PdCuS₂ (Pmna)
functional: DFT-HSE06
calculated band gap Eg: 0.0 eV

WNbMoAl (P4mm), fixed TiNbMoAl cell
functional: DFT-PBEsol
ρλ product along [001]: 10.88 10⁻¹⁶ Ω m²

ScCuO₂ (C2/m)
functional: AK13
E_onset (α = 10 μm⁻¹): 2.906 eV
spectral reflectance at 589 nm: 17.75 %
index of refraction n for 589 nm light: 2.456
optical extinction coefficient at a wavelength of 589 nm: 0.000
index of refraction n for 193 nm light: 2.379
optical extinction coefficient at a wavelength of 193 nm: 1.631

K₄SiGeAs₄ (I222)
functional: r2SCAN50
atomic volume: 30 Å³/atom

TaGa (Cmcm)
functional: DFT-HSE06
remark: without LO-TO splitting
highest optical phonon frequency at Γ: 304 cm^-1

CoRh₃Sn₈ (P422)
functional: DFT-HSE06
atomic volume: 19 Å³/atom

SrNbNO₂ (P4mm), applied [100]–[001] shear of +4.5%
functional: TASK
calculated band gap Eg: 2.5 eV
measured: unstrained SrNbNO2 (phase not stated): band gap = 1.8 eV

WTiSi₃C₅ (P3m1), -2.4% strain along [112̄0], no Poisson relaxation
functional: SevenNet-l3i5 (machine-learned potential)
strain energy: 6.554 meV atom⁻¹
σ_uniaxial (tensile > 0): -7.673 GPa

AgGaTe₂ (I4̄2d), (110) biaxial strain, ε = +3%
functional: HLE17
calculated min. direct gap: 0.706 eV
measured: unstrained AgGaTe2 (chalcopyrite, I-42d): band gap = 1.32 eV (direct)

TaNb₂Mo₅ (I4/mmm), (001) biaxial strain, ε = -0.5%
functional: DFT-r2SCAN
atomic volume: 16 Å³/atom

CaLa2GeO (P4/mmm)
functional: SevenNet-l3i5 (machine-learned potential)
Hill-averaged shear modulus GH: 24.13 GPa
Young's modulus (Voigt–Reuss–Hill average): 63.84 GPa
C11: 94.04 GPa
C12: 41.80 GPa
C13: 40.89 GPa
C33: 105.9 GPa

ScRuGa (Cmcm)
functional: HSEsol
density of states N(E) averaged over approximately EF ± 0.2 eV: 0.155 states/eV per atom

CuAgHgSnSe₄ (I4̄)
functional: DFT-r2SCAN
cell length a: 6.009 Å
lattice parameter c: 11.67 Å
ρ_calc: 6.356 g/cm³
mean NN distance: 2.492 Å

CuAgAl2Se2Te2 (P1)
functional: DFT-PBEsol
calculated band gap Eg: 0.9 eV

AgGa₄AlTe₈ (P4̄2m)
functional: DFT-r2SCAN
remark: doubtful
me*: 0.14 mₑ

Al₄NP₂Sb (P4̄m2), (110) biaxial strain, ε = -1.6%
functional: DFT-PBEsol
atomic volume: 19 Å³/atom

Mg₃Te₂S (Cc)
functional: DFT (LDA)
remark: doubtful
reciprocal of the direction-averaged inverse hole effective mass: 0.591 mₑ

Ba₂LaRuO₆ (R3̄)
functional: GAM
remark: not the ground state
maximum local spin moment: 2.116 μB
measured: Ba2LaRuO6 (P-1): ordered moment = 1.96 μB (powder, for Ru, neutron diffraction)

ordered Sr₀.₅Ba₀.₅Br (R3̄m)
functional: MACE-MPA-0 (machine-learned potential)
remark: doubtful: it relaxed to a cell whose proportions differ from the given one's by over 8%
compression modulus: 10 GPa

ordered Rb₀.₅Li₀.₅I (Cmcm)
functional: DFT-HSE06
calculated min. direct gap: 4.803 eV
reciprocal of the direction-averaged inverse hole effective mass: 0.995 mₑ
Hill-averaged shear modulus GH: 4.74 GPa
Young's modulus (Voigt–Reuss–Hill average): 12.53 GPa
isotropic Poisson ratio (VRH): 0.322
longitudinal wave velocity of the polycrystalline aggregate: 2.257 km s⁻¹

SrSb (Immm)
functional: DFT-PBEsol
frequency of the lowest Γ-point optical mode (negative values denote imaginary frequencies): 58.04 cm^-1

Sb₂SiO₅ (Cmc2₁)
functional: DFT-PBEsol
reciprocal of the direction-averaged inverse hole effective mass: 1.862 mₑ
Hill-averaged shear modulus GH: 40.75 GPa
Young's modulus (Voigt–Reuss–Hill average): 104.1 GPa
isotropic Poisson ratio (VRH): 0.277
longitudinal wave velocity of the polycrystalline aggregate: 4.931 km s⁻¹

NaAgHgGeSSe₃ (P1), (010) biaxial strain, ε = -1%
functional: DFT (LDA)
calculated min. direct gap: 0.303 eV

Ni₂AuIn (P4/mmm)
functional: DFT-PBEsol
compression modulus: 171 GPa

RbMg4PAs2 (P4/mmm)
functional: optPBE-vdW
remark: doubtful
me*: 0.39 mₑ

Hg₂Zn₂Se₃Te (Cm), fixed Cd₂Zn₂Se₃Te cell
functional: HSEsol
calculated min. direct gap: 0.699 eV

TaVAu6 (Cmmm)
functional: BEEF-vdW
density of states N(E) averaged over approximately EF ± 0.2 eV: 0.732 states/eV per atom
spin polarization P close to the Fermi level: 50.94 %
maximum local spin moment: 2.466 μB

cubic antiperovskite Mn₃AgN
functional: r2SCAN+rVV10
remark: not the ground state
atomic volume: 13 Å³/atom
measured: volume = 12.99 Å³/atom (diffraction)

RbKMgH₄ (I4mm), 5 GPa
functional: PBE0
calculated min. direct gap: 5.609 eV

ZrMnFeP₂ (F222)
functional: DFT-HSE06
atomic volume: 13 Å³/atom

TaCo₃Al₂ (P4/mmm)
functional: r2SCAN+rVV10
atomic volume: 12 Å³/atom

B2AsSb (R3m), +3% uniaxial strain along [1-100], other dimensions held
functional: SOGGA
strain energy: 10.95 meV atom⁻¹
σ_uniaxial (tensile > 0): 7.332 GPa